1. vanadium molybdenum carbide V3MoC4 (No. 139): MACE-MPA-0 (machine-learned potential) incompressibility 347 GPa
2. Cu4MgHgSn2Se4Te4 (No. 38): PET-OMat-S (machine-learned potential) incompressibility 47 GPa
3. CuCo intermetallic (No. 51): EAM (force field) incompressibility 144 GPa
4. MnRuP (P-62m): DFT (PBEsol) (remark: not the ground state) incompressibility 201 GPa [measured: bulk modulus = 158 GPa (hexagonal Fe2P-type, powder, 300 K, high-pressure synchrotron XRD)]
5. bismuth tin sulfide Bi4SnS4 (No. 12): PET-OMat-S (machine-learned potential) incompressibility 28 GPa
6. NbAg7 intermetallic (No. 225): r2SCAN meta-GGA (remark: doubtful: the cells may be in different spin or electronic states, so their differences needn't come from the stated change) incompressibility 111 GPa
7. ZrAu6Al intermetallic (No. 123): MACE-MPA-0 (machine-learned potential) incompressibility 128 GPa
8. TaNiSi2 (Cmcm): DFT (PBEsol) (remark: doubtful: it relaxed to a cell whose proportions differ from the given one's by over 8%) incompressibility 186 GPa
9. Pd4Cu5 intermetallic (No. 71): DFT (PBEsol) incompressibility 184 GPa
10. HfZrIr2Co2Pb2 (No. 115): DFT (PBEsol) incompressibility 174 GPa
11. Sc4Ag2MgAl intermetallic (No. 166): PET-OMat-S (machine-learned potential) incompressibility 68 GPa
12. TiTaNi5Pt intermetallic (No. 25): r2SCAN meta-GGA incompressibility 231 GPa
13. C40 tantalum digermanide: PET-OMat-S (machine-learned potential) incompressibility 152 GPa
14. cadmium mercury zinc sulfide CdHgZn2S4 (No. 6): SevenNet-l3i5+D3(BJ) (machine-learned potential) incompressibility 65 GPa
15. nickel tin antimonide Ni4SnSb (No. 99): r2SCAN meta-GGA incompressibility 147 GPa
16. Ta4IrCd3 intermetallic (No. 47): DFT (PBEsol) incompressibility 179 GPa
17. IrAsS (No. 31): PET-OMat-S (machine-learned potential) incompressibility 150 GPa
18. Cs4Pd2Te3Se (No. 36), Cm order with 50% unlike pairs: MACE-MPA-0 (machine-learned potential) incompressibility 20 GPa
19. NbTiCSi (No. 160): PET-MAD-S 1.6 (machine-learned potential) incompressibility 172 GPa
20. Sn4Se5S3 (No. 6): vdW-DF2 incompressibility 25 GPa
21. tungsten chromium platinum nitride WCr2PtN (No. 123): MACE-MPA-0 (machine-learned potential) incompressibility 250 GPa
22. ZrPd2In intermetallic (No. 123): MACE-MPA-0 (machine-learned potential) incompressibility 77 GPa
23. MoPt4 (I4/m): MEAM (force field) incompressibility 271 GPa
24. hafnium mercury carbide Hf2HgC (No. 63): PET-OMAD-S (machine-learned potential) incompressibility 134 GPa
25. BiAt3 (No. 148): vdW-DF2 incompressibility 10 GPa
26. titanium niobium silicide TiNb5Si3 (No. 146): PET-OMat-S (machine-learned potential) incompressibility 143 GPa
27. Co2Pt7 (Fmmm): r2SCAN meta-GGA incompressibility 243 GPa
28. Mo3Ru3Co2 intermetallic (No. 25): MACE-MPA-0 (machine-learned potential) incompressibility 257 GPa
29. anti-Ruddlesden-Popper Sr4Sb2O (I4/mmm): MACE-MPA-0 (machine-learned potential) incompressibility 41 GPa
30. IrPd3 (Pm-3m): DFT (PBEsol) incompressibility 250 GPa
31. hafnium tantalum silicide Hf2Ta3Si4 (No. 14): PET-OMat-S (machine-learned potential) incompressibility 179 GPa
32. Ba5Ga intermetallic (No. 123): DFT (PBEsol) incompressibility 11 GPa